DFT results

PBEsol run on GaAl3P2As2 (P-4m2) (remark: without LO-TO splitting) finished: highest optical phonon frequency at Γ = 431 cm^-1
PBEsol run on WMoCAl (P3m1) (remark: without LO-TO splitting) finished: highest optical phonon frequency at Γ = 673 cm^-1
PET-OMAD-S (machine-learned potential) run on PdHg2 (P4/mmm) (remark: without LO-TO splitting) finished: highest optical phonon frequency at Γ = 177 cm^-1
BLYP run on TaP (I41md) (remark: without LO-TO splitting) finished: highest optical phonon frequency at Γ = 390 cm^-1 [experiment: highest zone-centre phonon = 410.9 cm⁻¹ (non-centrosymmetric body-centred tetragonal (NbAs type), single crystal, 300 K, polarized micro-Raman)]
LDA run on NaCl-type MgSe (remark: without LO-TO splitting) finished: highest optical phonon frequency at Γ = 197 cm^-1
PET-OMAD-S (machine-learned potential) run on NaCl-type YS (remark: without LO-TO splitting) finished: highest optical phonon frequency at Γ = 295 cm^-1
PET-MAD-S 1.6 (machine-learned potential) run on Cu3TaS4 (I-42m) (remark: without LO-TO splitting) finished: highest optical phonon frequency at Γ = 394 cm^-1 [experiment: Cu3TaS4 (P-43m): highest zone-centre phonon = 413 cm⁻¹ (nanostructure, Raman)]
PBEsol run on AlB2-type VB2 (P6/mmm) (remark: without LO-TO splitting) finished: highest optical phonon frequency at Γ = 934 cm^-1
RPBE run on CdZnS2 (P-4m2), +1.2% biaxial strain in the (001) plane (remark: without LO-TO splitting) finished: highest optical phonon frequency at Γ = 276 cm^-1
PBEsol run on ZrWAlC (P63mc) (remark: without LO-TO splitting) finished: highest optical phonon frequency at Γ = 660 cm^-1
PBEsol run on γ''-NbNi3 (I4/mmm) (remark: without LO-TO splitting) finished: highest optical phonon frequency at Γ = 245 cm^-1
PBE run on delafossite CuAlO2 (R-3m) (remark: without LO-TO splitting) finished: highest optical phonon frequency at Γ = 730 cm^-1 [experiment: highest zone-centre phonon = 767.2 cm⁻¹ (rhombohedral delafossite, Raman spectroscopy)]
PBEsol run on TiTaCN (P3m1) (remark: without LO-TO splitting) finished: highest optical phonon frequency at Γ = 747 cm^-1
PBEsol run on K2Te (Fm-3m) (remark: without LO-TO splitting) finished: highest optical phonon frequency at Γ = 112 cm^-1
PET-OMAD-S (machine-learned potential) run on defect chalcopyrite ZnGa2Se4 (I-4) (remark: without LO-TO splitting) finished: highest optical phonon frequency at Γ = 253 cm^-1 [experiment: highest zone-centre phonon = 259 cm⁻¹ (room-temperature Raman)]
PBEsol run on WRu2Al (Fm-3m) (remark: without LO-TO splitting) finished: highest optical phonon frequency at Γ = 315 cm^-1
PET-OMat-S (machine-learned potential) run on HfTiSi (R3m) (remark: without LO-TO splitting) finished: highest optical phonon frequency at Γ = 398 cm^-1
PET-OMAD-S (machine-learned potential) run on Y3GaN4 (P-4m2) (remark: without LO-TO splitting) finished: highest optical phonon frequency at Γ = 600 cm^-1
PBEsol run on MoCoRhCu (I-4m2) (remark: without LO-TO splitting) finished: highest optical phonon frequency at Γ = 250 cm^-1
PET-OMat-S (machine-learned potential) run on HfTiC (R3m) (remark: without LO-TO splitting) finished: highest optical phonon frequency at Γ = 607 cm^-1
PBEsol run on B2 MgAg (Pm-3m), at 15 GPa (remark: without LO-TO splitting) finished: highest optical phonon frequency at Γ = 271 cm^-1
optB88-vdW run on NiAs-type PtSn (P63/mmc) (remark: without LO-TO splitting) finished: highest optical phonon frequency at Γ = 169 cm^-1
PET-OMat-S+D3(BJ) (machine-learned potential) run on GaAl2SbP2 (P3m1) (remark: without LO-TO splitting) finished: highest optical phonon frequency at Γ = 432 cm^-1
PBE run on LiGa (Fd-3m), -3% biaxial strain in the (001) plane (remark: without LO-TO splitting) finished: highest optical phonon frequency at Γ = 360 cm^-1